* wurtzite AlAs in P63mc, +2% uniaxial strain along [0001]: GW (G0W0@PBE) calculated smallest direct gap 2.441 eV; vs observed: unstrained AlAs (zincblende, F-43m): smallest direct gap 3.03 eV (300 K, excitonic gap, high impurity content, photoluminescence)
* CuGaSnSe4 in Imma, at the lattice parameters of CuAlSnSe4: HSE06 calculated smallest direct gap 1.012 eV, median optical excitation energy 4.604 eV
* MnNF in Pmn2_1, at 8 GPa: PBEsol+U calculated smallest direct gap 0.592 eV
* C5H4Br2OS2 in C2/c, at 4 GPa: optB88-vdW calculated smallest direct gap 2.076 eV
* C24H12B2N4S4 in P-1, at 1.5 GPa: vdW-DF3-opt1 calculated smallest direct gap 0.574 eV
* Ga6PAs5 in C2, +3% axial strain along [100] at fixed cross-section: AM05 calculated smallest direct gap 0.319 eV
* Sr3ZnTaNbO9 in P3m1: evGW0@r²SCAN calculated smallest direct gap 5.464 eV
* Sc4InAl2N7 in R-3m, at 4.5 GPa: TM calculated smallest direct gap 1.597 eV
* C14H10In2Cl4O4 in P-1, at the lattice parameters of C14H10Al2Cl4O4: LDA calculated smallest direct gap 3.155 eV
* C17H22B10 in P-1, at 0.5 GPa: PBEsol+D3(BJ) calculated smallest direct gap 2.005 eV
* MgPbZn2Se2S2 in Cm, at the lattice parameters of MgHgZn2Se2S2: r²SCAN calculated smallest direct gap 1.688 eV
* Al2B4As3PSb2 in Cm, +1.5% uniaxial strain along [010]: r²SCANh+SOC calculated smallest direct gap 1.071 eV
* Pb2Mg3SnS6 in P3m1: r²SCAN (remark: doubtful: the gap is so narrow that the bands may be crossed or inverted) calculated smallest direct gap 1.141 eV
* CdZn7S7Se in P3m1: SCAN calculated smallest direct gap 1.236 eV
* Ge2ZrSnO6 in Pm: SOGGA11-X calculated smallest direct gap 5.863 eV
* Rb2Pb2AsP in R3m: rMGGAC calculated smallest direct gap 0.982 eV
* SrPb2SnTe3S in Pm, -1% axial strain in the [100] direction: r²SCAN calculated smallest direct gap 1.127 eV
* LuOI in P4/nmm, on the lattice of NpOI: HSE06+D3(BJ) calculated smallest direct gap 4.185 eV
* PdPtSn2S6 in Cm: SCAN0 calculated smallest direct gap 3.123 eV
* β-indium monoselenide in P6_3/mmc, -2% axial strain in the [0001] direction: evGW@r²SCAN calculated smallest direct gap 1.332 eV; vs observed: InSe (P63/mmc): band gap 1.34 eV (as the energy of the lowest free exciton, at 17 K, by optical absorption, on a single crystal)
* C7H8N4Te in P2_1: PBEsol+D3(BJ) calculated smallest direct gap 1.654 eV
* Ag3AuHg2O8 in P-1, -2% axial strain in the [100] direction: LDA calculated smallest direct gap 0.793 eV
* strontium chloride in P-3m1: evGW0@r²SCAN calculated smallest direct gap 8.409 eV; vs observed: SrCl2 (Fm-3m): band gap 7.5 eV
* Sr3MgFe2O9 in P-3m1, (0001) biaxial strain, ε_∥ = -4.5%, ε_⊥ = 0: HSE06 calculated smallest direct gap 2.150 eV, max. atomic spin moment m_s 2.627 Bohr magnetons
* SnGe2O4 in Pmc2_1: HSE06 calculated smallest direct gap 2.339 eV
* Rb2O8IBr in I-4m2, at 7.5 GPa: r²SCAN calculated smallest direct gap 3.196 eV
* Cs2Pb2AsP in R3m: evGW0@r²SCAN calculated smallest direct gap 0.829 eV
* beta-beryllia, -1% axial strain in the [100] direction: r²SCAN-L calculated smallest direct gap 7.706 eV; vs observed: unstrained BeO (P63mc): band gap 10.6 eV
* monoclinic Cu2SiS3 in Cc, under +1.8% shear between [100] and [010]: DD-RSH-CAM calculated smallest direct gap 3.021 eV; vs observed: unstrained Cu2SiS3 (Cc): band gap 2.56 eV (powder)
* Ag3NbS2Se2 in Cmm2: HSE06 calculated smallest direct gap 2.786 eV
* C7H5P in Pc, +1% axial strain along [010] at fixed cross-section: HSE06+D3 (remark: doubtful: the cell may not be fully relaxed) calculated smallest direct gap 4.185 eV, hole effective mass (harmonic mean over directions) 2.666 m0, ΔE vs. the undeformed cell -0.080 meV per atom, axial stress under uniaxial loading (tensile positive) 0.083 GPa
* potassium tantalum oxide in Pm-3m, +1% isotropic strain within the (110) plane: PBEsol calculated smallest direct gap 2.617 eV; vs observed: unstrained KTaO3 (Pm-3m): smallest direct gap 4.15 eV (295 K, spectroscopic ellipsometry)